DFT results

When Si2GeN4 (P21/m) is calculated with mBJ, the computed widest gap near the Fermi level is 5.240 eV and the computed gap between filled and empty levels is 5.240 eV.
When neutral Te on the P site in a sheet of AsPTe3 (supercell of 30 atoms) is calculated with revPBE+D3(BJ), the computed widest gap near the Fermi level is 0.399 eV and the computed gap between filled and empty levels is 0.000 eV.
We ran GFN1-xTB (tight binding) on a B-on-Si substitution (site 4 of 4) in ordered Sn0.1Si0.4Ge0.5 (Cm) (substituted fraction x = 1/12) and found that its computed widest gap near the Fermi level is 0.300 eV and its computed gap between filled and empty levels is 0.000 eV.
We ran WC on a Mo-on-In substitution in rhombohedral indium sesquioxide (substituted fraction x = 1/16) (remark: doubtful: the moment doesn't fit the electron count, so bands are partly filled on this k-mesh) and found that its computed widest gap near the Fermi level is 1.234 eV and its computed gap between filled and empty levels is 0.000 eV. When undoped In2O3 (corundum (α), R-3c) is measured, the optical gap is 3.7 eV.
We ran PBE on a neutral vacant Au site (site 4 of 4) in InAu7O4 (C2/m) (supercell of 36 atoms) and found that its computed widest gap near the Fermi level is 0.547 eV and its computed gap between filled and empty levels is 0.000 eV.
We ran PBE0@PBE on ZnCd2SSe2 (Cm) and found that its computed widest gap near the Fermi level is 2.225 eV and its computed gap between filled and empty levels is 2.225 eV.
When neutral S on the Se site (site 1 of 5) in Zr2Sn2S3Se5 (P1) (supercell of 24 atoms) is calculated with HSEsol, the computed widest gap near the Fermi level is 1.010 eV and the computed gap between filled and empty levels is 1.010 eV.
We ran PBEsol+D3 on a neutral Li interstitial in CdI2-type magnesium dibromide (-0.5% biaxial strain in the (0001) plane, 27-atom supercell) and found that its computed widest gap near the Fermi level is 4.522 eV and its computed gap between filled and empty levels is 0.000 eV. In the lab, undoped MgBr2 (P-3m1) shows a band gap of 8.2 eV.
We ran PBE on a neutral vacant W site (site 1 of 2) in sodium lanthanum double tungstate (C2) (supercell of 24 atoms) (remark: doubtful: it relaxed to a cell whose proportions differ from the given one's by over 8%) and found that its computed widest gap near the Fermi level is 1.453 eV and its computed gap between filled and empty levels is 0.207 eV. Experimentally, undoped NaLaW2O8 (I41/a) has an optical gap of 4.07 eV (powder, UV absorption spectroscopy).
We ran mBJ on In2AlAs2Sb (Imm2) and found that its computed widest gap near the Fermi level is 0.682 eV and its computed gap between filled and empty levels is 0.682 eV.
When K2NaInP2 (C2/c) is calculated with HSE06, the computed widest gap near the Fermi level is 1.764 eV and the computed gap between filled and empty levels is 1.764 eV.
When Ge5Si3 (Cm) is calculated with AM05, the computed widest gap near the Fermi level is 0.218 eV and the computed gap between filled and empty levels is 0.218 eV.
When a substitutional P dopant in lonsdaleite elemental silicon (1-in-36 doping, with -1.5% equibiaxial strain parallel to (0001)) is calculated with PBE, the computed widest gap near the Fermi level is 0.335 eV and the computed gap between filled and empty levels is 0.000 eV. In the lab, undoped Si (4-layer polytype, P63/mmc) shows a band gap of 1.2 eV (optical transmission).
We ran LDA on a neutral vacant Mg site in a sheet of MgNSe3 (supercell of 30 atoms) and found that its computed widest gap near the Fermi level is 0.497 eV and its computed gap between filled and empty levels is 0.000 eV.
We ran HSE06@PBE on neutral interstitial Te in rock-salt lead(II) telluride (supercell of 32 atoms) and found that its computed widest gap near the Fermi level is 0.502 eV and its computed gap between filled and empty levels is 0.502 eV. As measured, undoped PbTe (rock salt, Fm-3m) has a band gap of 0.32 eV (300 K, earlier experiment).
We ran r2SCAN on a neutral In-on-Sc antisite in ScInAl2N4 (P3m1) (32-atom cell) and found that its computed widest gap near the Fermi level is 1.791 eV and its computed gap between filled and empty levels is 1.791 eV.
When Ga substituting for Cd in CdMnTi2O6 (Pc) (1 in 4) is calculated with r2SCAN (remark: not the ground state; doubtful: the moment doesn't fit the electron count, so bands are partly filled on this k-mesh), the computed widest gap near the Fermi level is 1.289 eV and the computed gap between filled and empty levels is 0.000 eV.
We ran PBEsol on GeCu2O4 (Fddd) and found that its computed widest gap near the Fermi level is 0.304 eV and its computed gap between filled and empty levels is 0.000 eV.
When a vanadium-on-Si substitution (site 1 of 2) in ZrSi5N8 (I-4) (substituted fraction x = 1/10) is calculated with PBE, the computed widest gap near the Fermi level is 1.068 eV and the computed gap between filled and empty levels is 0.158 eV.
We ran PBE0@PBE on zincblende magnesium telluride and found that its computed widest gap near the Fermi level is 3.843 eV and its computed gap between filled and empty levels is 3.843 eV. Experimentally, it has a band gap of 3.6 eV.
When a N-on-O substitution in cuprite dicopper oxide (12.5% N substitution) is calculated with LDA, the computed widest gap near the Fermi level is 0.541 eV and the computed gap between filled and empty levels is 0.000 eV. Experiment gives undoped Cu2O (Pn-3m) a band gap of 2.2 eV (0 K).
We ran HSE06 on a neutral vacant Ti site in tetragonal barium titanium oxide (supercell of 40 atoms) and found that its computed widest gap near the Fermi level is 2.354 eV, its computed gap between filled and empty levels is 0.000 eV, its net spin moment of the cell is 4 μB and its largest spin moment on one atom is 0.571 μB. When undoped BaTiO3 (P4mm) is measured, the band gap is 3.2 eV.
We ran HSE06@PBE on a neutral Sb-on-Bi antisite (next to 3 Se and 3 Te) in a sheet of BiSbSeTe2 (20-atom cell) and found that its computed widest gap near the Fermi level is 1.266 eV and its computed gap between filled and empty levels is 1.266 eV.
We ran LDA on Pb substituting for Al (site 2 of 2) in Al2B3N5 (R3m) (1 in 8) and found that its computed widest gap near the Fermi level is 1.376 eV and its computed gap between filled and empty levels is 0.000 eV.
We ran r2SCAN on a neutral O interstitial in ordered Ge1.5Si1.5N4 (P-6) (supercell of 28 atoms) and found that its computed widest gap near the Fermi level is 3.647 eV and its computed gap between filled and empty levels is 3.647 eV.
We ran PW91 on a neutral vacant O site (next to 3 Nb) in ζ-niobia (supercell of 28 atoms) and found that its computed widest gap near the Fermi level is 2.114 eV and its computed gap between filled and empty levels is 0.157 eV. In experiments on undoped Nb2O5 (U3O8 type), the band gap is 3.3 eV.
When neutral interstitial O in ordered Sn0.5Si0.5O2 (P2_1) (supercell of 24 atoms) is calculated with PBEsol, the computed widest gap near the Fermi level is 1.620 eV and the computed gap between filled and empty levels is 1.620 eV.
When SnGeSi2O8 (Cmmm) is calculated with BLYP+D3, the computed widest gap near the Fermi level is 2.038 eV and the computed gap between filled and empty levels is 2.038 eV.
When Ba6SiGeO10 (I-42m) is calculated with RPBE, the computed widest gap near the Fermi level is 3.293 eV and the computed gap between filled and empty levels is 3.293 eV.
When neutral Te on the Se site in ordered GaTe0.5Se0.5 (P-6m2) (supercell of 32 atoms) is calculated with HSE06, the computed widest gap near the Fermi level is 0.934 eV and the computed gap between filled and empty levels is 0.934 eV. As measured, GaTe0.5Se0.5 (alloy, monoclinic, C2/m) has a band gap of 1.8 eV (nanostructure, photoluminescence).
When Y3Sc2InN6 (P2/m) is calculated with HSE06, the computed widest gap near the Fermi level is 1.567 eV and the computed gap between filled and empty levels is 1.567 eV.
When a sheet of GePtS2Se2 is calculated with PBEsol, the computed widest gap near the Fermi level is 1.157 eV and the computed gap between filled and empty levels is 1.157 eV.